Calculated properties

crystal & symmetry & theory & volume per atom [Å³/atom] & experiment \\
\hline
tetragonal Ta3HfV2C6 & P4mm, No. 99 & optB88-vdW & 10.8 & - \\
rhombohedral LaPdCuZn & R3m, No. 160 & HSE06 & 20.5 & - \\
orthorhombic LiZnCl3 & Cmc2_1, No. 36 & r2SCAN+D3(BJ) & 21.3 & - \\
C54 titanium disilicide & Fddd, No. 70 & PBEsol & 13.8 & volume 14.14 Å³/atom (diffraction) \\
trigonal BaY2Se3 & P-3m1, No. 164 & MACE-MPA-0 (machine-learned potential) & 27.8 & - \\
monoclinic Hf3TaPd2Si4 & Cm, No. 8 & HSE06 & 16.1 & - \\
BaMg4Ga2Al & P4/mmm & PET-OMAD-S (machine-learned potential) & 24.6 & - \\
rhombohedral CdSnTe2 & R-3m, No. 166 & r2SCAN+rVV10 & 29.5 & - \\